At the r²SCAN level, Sr2CaPbTe4 [P2/m] ([001] axis strained uniaxially by +0.5%) shows a calculated direct band gap of 2.501 eV.
At the PET-MAD-S 1.6 (machine-learned potential) level, Na2KAt3 [P-3m1] shows a lowest zone-center optical phonon frequency (negative if imaginary) of 29.83 cm-1.
As measured, unstrained ZrS (P4/nmm) has a volume of 19.88 Å³/atom (diffraction). At the rev-vdW-DF2 level, ZrS [P4/nmm] (-1.6% biaxial strain parallel to (110)) shows an atomic volume of 17 Å3/atom.
At the r²SCAN+rVV10+SOC level, MgSbO2F [P21/m] (+2% strain along [001], no Poisson relaxation) shows a calculated band gap of 3.8 eV.